Calculated properties

Ag$_4$CdHgSn$_2$S$_4$Se$_4$ (space group P1, triclinic) was studied in HSE06, where its unit-cell edge length a equals 7.382 angstrom, its b equals 7.414 angstrom, its unit-cell parameter c equals 8.322 angstrom, its calculated density equals 5.591 g/cm3, its average nearest-neighbour interatomic distance equals 2.505 angstrom and its min. Sn–1NN distance equals 2.420 angstrom.
the europium tin silicide EuSn$_2$Si$_2$ (space group P4$_2$mc, tetragonal) was studied in PBE+U, where its unit-cell edge length a equals 7.164 angstrom and its unit-cell parameter c equals 10.85 angstrom.
Within GGA-PBEsol, intermetallic Fe$_6$Co$_2$Pt$_3$Ni (space group Amm2, orthorhombic) (+2.25% biaxial strain parallel to (100)) is found to have a unit-cell edge length a of 3.442 angstrom, a b of 5.365 angstrom, a unit-cell parameter c of 16.01 angstrom, a calculated density of 12.32 g/cm3, an average nearest-neighbour interatomic distance of 2.502 angstrom and a min. Fe–1NN distance of 2.430 angstrom.
HfV3O6 (space group R-3) (-0.8% biaxial strain in the (0001) plane) was studied in HSE06, where its unit-cell edge length a equals 7.677 angstrom, its unit-cell parameter c equals 13.68 angstrom, its calculated density equals 6.100 g/cm3, its average nearest-neighbour interatomic distance equals 1.896 angstrom, its min. V–1NN distance equals 1.862 angstrom and its maximum first-shell V–neighbour separation r$_{max}$ equals 2.228 angstrom.
Within r²SCAN, Sr$_2$GeO$_4$ (space group Ama2, orthorhombic) is found to have a unit-cell edge length a of 7.925 angstrom, a b of 9.356 angstrom, a unit-cell parameter c of 5.889 angstrom, a calculated density of 4.744 g/cm3 and an average nearest-neighbour interatomic distance of 1.945 angstrom.
Within HSE06, chalcopyrite CuInS2 (space group I-42d) (at 1.5 GPa) is found to have a unit-cell edge length a of 5.500 angstrom, a unit-cell parameter c of 11.11 angstrom, a calculated density of 4.794 g/cm3, an average nearest-neighbour interatomic distance of 2.356 angstrom, a min. S–1NN distance of 2.320 angstrom and a maximum first-shell S–neighbour separation r$_{max}$ of 2.463 angstrom. In experiments on CuInS2 (chalcopyrite, I-42d) at ambient pressure, a = 5.52, c = 11.06 Å and the density is 4.75 g/cm³.
anatase TiO$_2$ (space group I4$_1$/amd, tetragonal) (-3% biaxial strain parallel to (001)) was studied in GGA-PBEsol, where its unit-cell edge length a equals 3.660 angstrom, its unit-cell parameter c equals 10.05 angstrom, its calculated density equals 3.940 g/cm3, its average nearest-neighbour interatomic distance equals 1.895 angstrom, its min. Ti–1NN distance equals 1.895 angstrom and its maximum first-shell Ti–neighbour separation r$_{max}$ equals 2.023 angstrom. In the lab, unstrained TiO2 (anatase, I41/amd) shows a = 3.784, c = 9.515 Å and a density of 3895 kg/m³, or 3.895 g/cm³ (theoretical (X-ray) density).
Within r²SCAN, W$_2$Mo$_2$P$_5$As$_3$ (space group Cm, monoclinic) (at a pressure of 6 GPa) is found to have a unit-cell edge length a of 15.16 angstrom, a b of 3.177 angstrom, a unit-cell parameter c of 10.10 angstrom, a calculated density of 8.585 g/cm3, an average nearest-neighbour interatomic distance of 2.310 angstrom and a min. As–1NN distance of 2.241 angstrom.
the barium niobium molybdenum oxide Ba$_2$NbMoO$_6$ (space group Fm$\bar{3}$m, cubic) (at a pressure of 5 GPa) was studied in GGA-PBEsol (remark: not the ground state), where its unit-cell edge length a equals 8.021 angstrom, its calculated density equals 7.202 g/cm3, its average nearest-neighbour interatomic distance equals 2.168 angstrom, its min. Ba–1NN distance equals 2.836 angstrom, its maximum first-shell Ba–neighbour separation r$_{max}$ equals 2.836 angstrom and its volumetric change equals -2.450 %.
intermetallic Nb$_2$Co$_3$Cu (space group R$\bar{3}$m, rhombohedral) was studied in r²SCAN, where its unit-cell edge length a equals 4.794 angstrom, its unit-cell parameter c equals 11.46 angstrom, its calculated density equals 9.311 g/cm3, its average nearest-neighbour interatomic distance equals 2.488 angstrom, its min. Nb–1NN distance equals 2.749 angstrom and its maximum first-shell Nb–neighbour separation r$_{max}$ equals 2.920 angstrom.
Cu$_2$HgSiSeTe$_3$ (space group Cm, monoclinic) (Cm ordering, 67% unlike pairs) was studied in r²SCAN, where its unit-cell edge length a equals 8.561 angstrom, its b equals 8.587 angstrom, its unit-cell parameter c equals 7.162 angstrom, its calculated density equals 6.377 g/cm3 and its average nearest-neighbour interatomic distance equals 2.494 angstrom.
Within r²SCAN, the hafnium zirconium boride HfZrB (space group P2/m, monoclinic) (-0.8% biaxial strain parallel to (001)) is found to have a unit-cell edge length a of 5.473 angstrom, a b of 3.155 angstrom, a unit-cell parameter c of 11.52 angstrom, a calculated density of 9.483 g/cm3, an average nearest-neighbour interatomic distance of 2.472 angstrom and a min. Zr–1NN distance of 2.516 angstrom.
Within r²SCAN, ScIn$_2$SiTe$_2$ (space group C2/c, monoclinic) (at a pressure of 1 GPa) is found to have a unit-cell edge length a of 7.231 angstrom, a b of 12.83 angstrom, a unit-cell parameter c of 7.111 angstrom, a calculated density of 5.902 g/cm3, an average nearest-neighbour interatomic distance of 2.820 angstrom and a ⟨d⟩ from the Te site to its 6 NNs of 3.082 angstrom.
ScSbIn2O6 (space group R3) was studied in r²SCAN, where its unit-cell edge length a equals 5.625 angstrom, its unit-cell parameter c equals 28.70 angstrom, its calculated density equals 6.239 g/cm3 and its average nearest-neighbour interatomic distance equals 2.135 angstrom.
Within r²SCAN, intermetallic Pd$_4$Ni (space group R$\bar{3}$m, rhombohedral) (without spin polarization) is found to have a unit-cell edge length a of 2.745 angstrom, a calculated density of 11.35 g/cm3 and an average nearest-neighbour interatomic distance of 2.627 angstrom.
intermetallic CrPd$_9$Ag$_2$ (space group P4/mmm, tetragonal) (without spin polarization) was studied in r²SCAN, where its unit-cell edge length a equals 3.915 angstrom, its unit-cell parameter c equals 11.76 angstrom, its calculated density equals 11.29 g/cm3 and its average nearest-neighbour interatomic distance equals 2.719 angstrom.
intermetallic Rh$_3$PtCu$_4$ (space group P2/m, monoclinic) (at a pressure of 8 GPa) was studied in r²SCAN, where its unit-cell edge length a equals 5.283 angstrom, its b equals 2.655 angstrom, its unit-cell parameter c equals 7.157 angstrom, its calculated density equals 12.54 g/cm3, its average nearest-neighbour interatomic distance equals 2.549 angstrom and its min. Cu–1NN distance equals 2.514 angstrom.
Within r2SCAN+rVV10, the chromium fluoride CrF$_6$ (space group R$\bar{3}$, rhombohedral) (at a pressure of 6 GPa) is found to have a unit-cell edge length a of 4.455 angstrom, a unit-cell parameter c of 12.30 angstrom, a calculated density of 3.913 g/cm3, an average nearest-neighbour interatomic distance of 1.732 angstrom, a min. Cr–1NN distance of 1.732 angstrom and a maximum first-shell Cr–neighbour separation r$_{max}$ of 1.732 angstrom.
the scandium iron zinc germanide Sc$_2$FeZn$_4$Ge$_2$ (space group I4/mmm, tetragonal) (without spin polarization) was studied in r²SCAN, where its unit-cell edge length a equals 3.902 angstrom, its unit-cell parameter c equals 19.65 angstrom, its calculated density equals 6.133 g/cm3 and its average nearest-neighbour interatomic distance equals 2.573 angstrom.
In2Al5P6As (space group R3m) (+0.75% biaxial strain in the (11-20) plane) was studied in HSE06, where its unit-cell edge length a equals 3.991 angstrom, its unit-cell parameter c equals 68.71 angstrom, its calculated density equals 3.306 g/cm3, its average nearest-neighbour interatomic distance equals 2.400 angstrom, its min. As–1NN distance equals 2.446 angstrom and its maximum first-shell As–neighbour separation r$_{max}$ equals 2.641 angstrom.
Ge$_7$Si$_6$C$_3$ (space group R3m, rhombohedral) (at a pressure of 3 GPa) was studied in r²SCAN, where its unit-cell edge length a equals 3.606 angstrom, its unit-cell parameter c equals 72.28 angstrom, its calculated density equals 4.364 g/cm3, its average nearest-neighbour interatomic distance equals 2.158 angstrom, its min. C–1NN distance equals 1.974 angstrom and its maximum first-shell C–neighbour separation r$_{max}$ equals 2.163 angstrom.
Within r²SCAN, YFe2GeP (space group I4mm) (+1.2% uniaxial strain along [110]) is found to have a unit-cell edge length a of 3.921 angstrom, a unit-cell parameter c of 9.610 angstrom, a calculated density of 6.839 g/cm3, an average nearest-neighbour interatomic distance of 2.380 angstrom, a min. Y–1NN distance of 3.019 angstrom and a maximum first-shell Y–neighbour separation r$_{max}$ of 3.921 angstrom.
Within HSE06, HgAl2Po4 (space group I-4) (+3% biaxial strain in the (001) plane) is found to have a unit-cell edge length a of 6.575 angstrom, a unit-cell parameter c of 11.81 angstrom, a calculated density of 7.093 g/cm3, an average nearest-neighbour interatomic distance of 2.772 angstrom, a min. Hg–1NN distance of 2.965 angstrom and a maximum first-shell Hg–neighbour separation r$_{max}$ of 2.965 angstrom.
Ge5Si10C (space group P3m1) (+1% biaxial strain in the (0001) plane) was studied in r²SCAN, where its unit-cell edge length a equals 3.841 angstrom, its unit-cell parameter c equals 25.11 angstrom, its calculated density equals 3.395 g/cm3, its average nearest-neighbour interatomic distance equals 2.307 angstrom, its min. Si–1NN distance equals 1.926 angstrom and its maximum first-shell Si–neighbour separation r$_{max}$ equals 2.421 angstrom.